## magnesium metagermanate ilmenite
PET-OMat-S (machine-learned potential) results
shear modulus (Hill average): 90.50 GPa
Young's modulus (Hill average): 229.1 GPa
elastic constant C11: 331.6 GPa
elastic constant C12: 124.9 GPa
elastic constant C13: 76.86 GPa
elastic constant C33: 266.7 GPa

## diamond-cubic germanium (Fd3̄m, No. 227)
rev-vdW-DF2 results
shear modulus (Hill average): 41.89 GPa
Young's modulus (Hill average): 100.9 GPa
elastic constant C11: 98.71 GPa
elastic constant C12: 35.91 GPa
elastic constant C44: 50.82 GPa
Poisson's ratio (Hill average): 0.204
measured: shear modulus = 56.4 GPa (isotropic-solid value), Young's modulus = 132 GPa, C11 = 124 GPa (diamond, 298 K, ultrasound), C12 = 48.8 GPa (diamond structure, elastic wave velocity), C44 = 67 GPa (cubic, single crystal, 298 K, adiabatic), Poisson's ratio = 0.27 (298 K)

## PbRuO₄ (Cmmm, No. 65)
MACE-MPA-0 (machine-learned potential) results
shear modulus (Hill average): 46.52 GPa
Young's modulus (Hill average): 121.7 GPa

## Cd₂HgSeTe₂ (P3m1, No. 156)
PET-OMat-S+D3(BJ) (machine-learned potential) results
shear modulus (Hill average): 12.88 GPa
Young's modulus (Hill average): 35.06 GPa
elastic constant C11: 64.41 GPa
elastic constant C12: 33.68 GPa
elastic constant C13: 28.86 GPa
elastic constant C33: 67.44 GPa

## SnPbSi (Cm, No. 8)
PET-MAD-S 1.6 (machine-learned potential) results
shear modulus (Hill average): 21.60 GPa
Young's modulus (Hill average): 56.11 GPa

## Sc3In2N5 (C2/m)
PET-OMAD-S (machine-learned potential) results
shear modulus (Hill average): 114.0 GPa
Young's modulus (Hill average): 283.6 GPa

## ordered Ta₀.₅Nb₀.₅Mo₂ (F4̄3m, No. 216)
SevenNet-0 (machine-learned potential) results
shear modulus (Hill average): 26.88 GPa
Young's modulus (Hill average): 77.22 GPa
elastic constant C11: 226.2 GPa
elastic constant C12: 190.8 GPa
elastic constant C44: 35.55 GPa
Poisson's ratio (Hill average): 0.436

## La2RuAlO6 (P4/mmm)
MACE-MPA-0 (machine-learned potential) results
shear modulus (Hill average): 66.18 GPa
Young's modulus (Hill average): 179.5 GPa
elastic constant C11: 329.1 GPa
elastic constant C12: 162.0 GPa
elastic constant C13: 138.2 GPa
elastic constant C33: 331.9 GPa

## rock-salt lead monosulfide, started as rocksalt
MACE-MPA-0 (machine-learned potential) results
shear modulus (Hill average): 25.23 GPa
Young's modulus (Hill average): 64.80 GPa
elastic constant C11: 112.9 GPa
elastic constant C12: 18.52 GPa
elastic constant C44: 16.14 GPa
Poisson's ratio (Hill average): 0.284
measured: shear modulus = 31.9 GPa (295 K, Voigt-Reuss-Hill average of measured elastic constants), Young's modulus = 84 GPa (cubic, polycrystal, 293 K, isotropic average from single-crystal data), C11 = 127 GPa (rock salt, 300 K), C12 = 29.8 GPa (300 K), C44 = 24.8 GPa (galena, single crystal, 298 K), Poisson's ratio = 0.28 (300 K, ultrasonic pulse-echo)

## CuGe3Se3Te (P4/mmm)
MACE-MPA-0 (machine-learned potential) results
shear modulus (Hill average): 31.77 GPa
Young's modulus (Hill average): 81.08 GPa
elastic constant C11: 135.2 GPa
elastic constant C12: 18.42 GPa
elastic constant C13: 22.92 GPa
elastic constant C33: 144.9 GPa

## tetragonal LaOF (P4/nmm)
GGA-PBE results
shear modulus (Hill average): 46.84 GPa
Young's modulus (Hill average): 122.3 GPa
energy relative to the R-3m structure: -5.01 meV/atom
Poisson's ratio (Hill average): 0.306
longitudinal speed of sound in a polycrystal: 5.330 km/s

## FeCoPtNi (Pmmm, No. 47)
PET-OMat-S (machine-learned potential) results
shear modulus (Hill average): 96.29 GPa
Young's modulus (Hill average): 244.9 GPa